Calculated properties

1. Ca2IrPtO6 (P-3m1): GGA-PBEsol volume 12.9 Å³ per atom
2. Cd3Hg2ZnTe6 (P3m1): MACE-MPA-0 (machine-learned potential) volume 35.7 Å³ per atom
3. CaSb (P6_3/mmc, #194), biaxial ε∥ = +1.5%, (0001) plane: LAK (remark: doubtful: the k-mesh, or the interpolation on it, may be too coarse) volume 34.7 Å³ per atom
4. BeCdO2 (I-42d, #122): HSE06 volume 10.4 Å³ per atom
5. pyrite-type PbO2 (Pa-3), +3% uniaxial strain along [001]: LDA volume 13.1 Å³ per atom [experiment: unstrained PbO2 (P42/mnm): volume 13.87 Å³/atom (diffraction)]
6. Sb2Te3 (R-3c, #167): r2SCAN-L volume 36.7 Å³ per atom [experiment: Sb2Te3 (R-3m): volume 31.24 Å³/atom (diffraction)]
7. SrPd4O8 (R-3m, #166): PET-MAD-S 1.6 (machine-learned potential) volume 14.6 Å³ per atom
8. FeCo7 (Fm-3m, #225): r²SCAN volume 10.9 Å³ per atom
9. Zn4Sn3SiAs8 (C2, #5): r²SCAN volume 24.4 Å³ per atom
10. Bi2SbS2 (C2/m), +3% biaxial strain in the (001) plane: HSE06 volume 29.7 Å³ per atom
11. CsAuHgO2 (Cmme, #67): r²SCAN volume 22.5 Å³ per atom
12. IrRu7 (Fm-3m, #225): SevenNet-0 (machine-learned potential) volume 14.0 Å³ per atom
13. TiNi2Ga (P4/mmm, #123): GGA-PBEsol volume 12.6 Å³ per atom [experiment: TiNi2Ga (Fm-3m): volume 12.71 Å³/atom (diffraction)]
14. CaCu4SbAs (Cmmm, #65), P = 3 GPa: r²SCAN volume 16.3 Å³ per atom
15. Hg5S3Se2 (Cm, #8), +2.4% uniaxial strain parallel to [010]: vdW-DF-C09 volume 27.6 Å³ per atom
16. chalcopyrite CuGaTe2 (I-42d), +1.5% uniaxial strain along [100]: GGA-PBEsol volume 26.9 Å³ per atom
17. Ba2Au5Sb2P (P-4m2, #115): MACE-MPA-0 (machine-learned potential) volume 26.5 Å³ per atom
18. Ge4SSe2Te (P2/m), at 1.5 GPa: vdW-DF3-opt1 volume 21.9 Å³ per atom
19. TiRh2Al5 (Cm, #8), +0.8% uniaxial strain parallel to [001]: GGA-PBEsol volume 14.8 Å³ per atom
20. Zn2Hg2SSe3 (P3m1), +2.4% biaxial strain in the (0001) plane: GGA-PBEsol volume 25.4 Å³ per atom
21. MgMn2O3 (C2/m, #12): PET-OMat-S (machine-learned potential) volume 10.9 Å³ per atom
22. AgCu2GaSe4 (I-42m, #121): r²SCAN volume 22.4 Å³ per atom
23. Y7Ni2TeSe (Imm2, #44), +1% uniaxial strain parallel to [001]: GGA-PBEsol volume 24.6 Å³ per atom
24. LiYbTe2 (R-3m): r²SCAN volume 27.9 Å³ per atom